Ti4HfS10 (C2/m, #12) ((001) biaxial strain, ε = +1.6%) was studied in HSE06, where its calculated bandgap equals 0.87 eV. Y2Cu2TeS3 (Cm) was studied in PBEsol, where its volume per atom equals 21.1 A^3/atom. Within r²SCAN, Au3InSnBi (R3) (+5.4% shear strain between [11-20] and [1-100]) is found to have a lowest zone-center optical phonon frequency (negative if imaginary) of 34.30 cm-1. W2STe3 (Cm, #8) was studied in HSE06, where its calculated bandgap equals 0.76 eV. Within PBEsol, Ga2CaSe2Te2 (Cccm, #66) is found to have a calculated Eg^dir of 1.049 eV. Within PET-OMAD-S (machine-learned potential), SrLi2Te2 (I4/mmm) is found to have a lowest zone-center optical phonon frequency (negative if imaginary) of 66.85 cm-1. Within HSE06, ScInBiO2 (I4mm) (+2.4% biaxial strain in the (001) plane) is found to have a volume per atom of 18.9 A^3/atom. Within r²SCAN+SOC, WMoGe4 (C2/m) is found to have a ΔHf of 0.02 eV per atom. Within r²SCAN, SrO (P63/mmc, #194) (initialized in the P63/mmc phase) is found to have a ΔHf of -2.89 eV per atom. Measurements on SrO (NaCl type, Fm-3m) find a formation enthalpy of -592 kJ/mol (298 K). Within PET-OMat-S (machine-learned potential), Ti2CrN (P-3m1) is found to have a ΔHf of -0.78 eV per atom. Rh (P63/mmc, #194) (+2% biaxial strain in (0001), no Poisson relaxation) was studied in PBEsol, where its ρ0λ within the basal plane equals 4.351 10⁻¹⁶ Ω m², its (ρλ)_c equals 3.635 10⁻¹⁶ Ω m², its total energy per atom referenced to zero strain equals 22.61 meV/atom and its mean in-plane stress (negative in compression) equals 12.37 GPa. Within r²SCAN, MnBaPF (P4/nmm, #129) is found to have a lowest zone-center optical phonon frequency (negative if imaginary) of 72.36 cm-1. Within SevenNet-0 (machine-learned potential), Zn3MgSe2Te2 (P3m1, #156) (-3.6% biaxial strain in (0001), no Poisson relaxation) is found to have a lowest zone-center optical phonon frequency (negative if imaginary) of 19.91 cm-1. SrCO3 (R3m, #160) (uniaxially strained by +2% along [1-100]) was studied in LDA, where its mean clamped-ion dielectric constant equals 2.898 and its mean long-wavelength refractive index equals 1.702. In the lab, unstrained SrCO3 (Pnma) shows a refractive index of 1.61 (at 589 nm). Pt2Zr2Se7Te (P3m1, #156) (uniaxially strained by +0.5% along [1-100]) was studied in r²SCAN+D3(BJ) (remark: without LO-TO splitting), where its top zone-centre optical mode equals 262 cm-1. Within LDA, SiP (P-3m1, #164) is found to have a calculated Eg^dir of 1.762 eV. Experiment gives SiP (Cmc21) a band gap of 1.71 eV. Ag3H2F (I4/mmm, #139) was studied in RPA@r²SCAN, where its ΔHf equals -0.09 eV per atom. TiZrHf2O8 (Cmm2, #35) ((001) biaxial strain, ε = -2.4%) was studied in LDA, where its calculated Eg^dir equals 2.574 eV. Within PBEsol, SnZnAs2 (P-4m2, #115) is found to have a lowest zone-center optical phonon frequency (negative if imaginary) of 54.87 cm-1, an average lattice thermal conductivity at 300 K of 18.46 W/m-K, a lattice contribution to the thermal conductivity normal to the c axis at 300 K of 19.02 W/m-K, a lattice thermal conductivity in the c direction at 300 K of 17.35 W/m-K and a mean phonon thermal conductivity κph at 300 K, excluding phonon-isotope scattering of 19.06 W/m-K. In experiments on SnZnAs2 (I-42d), the thermal conductivity is 7.4 W/(m K) (298 K). In experiments on SnZnAs2 (chalcopyrite, I-42d), the thermal conductivity is 15 W/(m K) (300 K). Within r²SCAN+SOC, Zn3Mg (P63/mmc) is found to have a volume per atom of 15.6 A^3/atom. NiCuMo2 (Pmm2, #25) was studied in PET-OMat-S (machine-learned potential) (remark: without LO-TO splitting), where its top zone-centre optical mode equals 264 cm-1. Zn5S2SeTe2 (R3m, #160) was studied in Stillinger-Weber (force field), where its arithmetic mean of the Voigt and Reuss shear moduli equals 35.39 GPa, its E_Hill equals 94.49 GPa, its elastic modulus C11 equals 169.2 GPa, its elastic modulus C12 equals 84.65 GPa, its elastic modulus C13 equals 61.44 GPa and its elastic modulus C33 equals 123.9 GPa. cubic perovskite CsMgCl3 (Pm-3m) was studied in PBEsol, where its arithmetic mean of the Voigt and Reuss shear moduli equals 21.89 GPa, its E_Hill equals 54.50 GPa, its elastic modulus C11 equals 63.72 GPa, its elastic modulus C12 equals 21.50 GPa and its elastic modulus C44 equals 22.43 GPa. Within PBEsol, GaZnSrGe2 (I-4m2, #119) (keeping the SrMgGaGe2 lattice) is found to have a density of states within about 0.2 eV of the Fermi energy of 0.355 states/eV per atom, an isotropically averaged Drude plasma energy of 4.957 eV, a Drude ħω_p (ab-plane component) of 4.407 eV, a c-axis Drude plasma frequency of 5.906 eV, a directionally averaged resistivity–mean free path product of 16.40 10⁻¹⁶ Ω m² and a ρ0λ within the basal plane of 19.77 10⁻¹⁶ Ω m².